Computed values

GGA-PBE run on zinc-blende ZnS (space group F-43m) (remark: without LO-TO splitting) finished: highest phonon wavenumber at q = 0 (without LO–TO splitting) = 261 1/cm; vs experiment: highest zone-centre phonon = 276.9 cm⁻¹ (inelastic neutron scattering at room temperature)